How well do first-principles methods describe Na2Si2O5 (I41/a)?

Lattice constant a
- calculated, DFT (PBEsol): 12.32 Å
- experiment: 11.869 Å (diffraction)

Volume
- calculated, DFT (PBEsol): 14.79 Å³/atom
- calculated, MACE-MPA-0 (machine-learned potential): 15.1 Å³/atom
- experiment: 14.04 Å³/atom (diffraction)

Lattice constant c
- calculated, DFT (PBEsol): 7.014 Å
- experiment: 7.176 Å (diffraction)